Q: What does r2SCAN give for MgCr2Si2 (I4/mmm, No. 139)?
A: The maximum on-site magnetic moment is 2.74 μ_B, the magnetisation μ0M is 0.00 T, the modulus of the electron spin polarization P(EF) is 0.00 % and the FM stabilisation energy against the most favourable competing order is -194 meV per magnetic atom.

Task: estimate the r2SCAN result for MgZrFe2Co2 (Imm2, No. 44).
Answer: maximum on-site magnetic moment 2.64 μ_B, magnetisation μ0M 0.97 T, modulus of the electron spin polarization P(EF) 14 % and FM stabilisation energy against the most favourable competing order 116 meV per magnetic atom

Task: estimate the r2SCAN result for SrMgFe2 (I4/mmm, No. 139).
Answer: maximum on-site magnetic moment 2.87 μ_B, magnetisation μ0M 0.00 T, modulus of the electron spin polarization P(EF) 0.00 % and FM stabilisation energy against the most favourable competing order -9 meV per magnetic atom

Q: What does r2SCAN give for ZrVZn (Pmma, No. 51)?
A: The maximum on-site magnetic moment is 0.96 μ_B, the magnetisation μ0M is 0.00 T and the modulus of the electron spin polarization P(EF) is 0.00 %.

Q: What does r2SCAN give for Ti2Fe2Co2SnGe (P-4m2)?
A: The maximum on-site magnetic moment is 1.63 μ_B, the magnetisation μ0M is 0.00 T, the modulus of the electron spin polarization P(EF) is 0.00 % and the FM stabilisation energy against the most favourable competing order is -87 meV per magnetic atom.

Task: estimate the r2SCAN result for NiPd5B (Cm, No. 8) (remark: the magnetic order is undecided).
Answer: maximum on-site magnetic moment 0.82 μ_B, magnetisation μ0M 0.00 T, modulus of the electron spin polarization P(EF) 0.00 % and FM stabilisation energy against the most favourable competing order -2 meV per magnetic atom

Task: estimate the r2SCAN+U result for BaNiInO4 (P-1).
Answer: maximum on-site magnetic moment 1.06 μ_B, magnetisation μ0M 0.00 T and FM stabilisation energy against the most favourable competing order -6 meV per magnetic atom

Task: estimate the r2SCAN+U result for chromium difluoride (P2_1/c, No. 14).
Answer: maximum on-site magnetic moment 3.12 μ_B, magnetisation μ0M 1.19 T and FM stabilisation energy against the most favourable competing order 2.3 meV per magnetic atom
In experiments on CrF2 (P21/c), the ordered moment is 3.6 μB (monoclinic distorted rutile, for Cr, neutron powder diffraction).

Q: What does r2SCAN give for Ti7Ge (C2/m, No. 12) (remark: the magnetic order is undecided)?
A: The maximum on-site magnetic moment is 0.56 μ_B, the magnetisation μ0M is 0.00 T and the modulus of the electron spin polarization P(EF) is 0.00 %.

Q: What does LDA give for V2Mn3Al (P-3m1, No. 164) (remark: the magnetic order is undecided)?
A: The maximum on-site magnetic moment is 0.83 μ_B, the magnetisation μ0M is 0.25 T, the modulus of the electron spin polarization P(EF) is 21 % and the FM stabilisation energy against the most favourable competing order is 1 meV per magnetic atom.

Task: estimate the r2SCAN result for MnNi4 (I4/m).
Answer: maximum on-site magnetic moment 3.56 μ_B, magnetisation μ0M 1.36 T, modulus of the electron spin polarization P(EF) 58 % and FM stabilisation energy against the most favourable competing order 57 meV per magnetic atom
In the lab, Ni0.8Mn0.2 (alloy) shows an ordered moment of 0.98 μB (for Mn, 96 K, in 20 kOe field, neutron diffuse scattering) and a saturation moment per atom of 0.43 μB (96 K, at elevated temperature, not extrapolated to 0 K, magnetization).

Task: estimate the r2SCAN result for Ti2RuO6 (P-31m, No. 162).
Answer: maximum on-site magnetic moment 1.05 μ_B, magnetisation μ0M 0.00 T and FM stabilisation energy against the most favourable competing order -37 meV per magnetic atom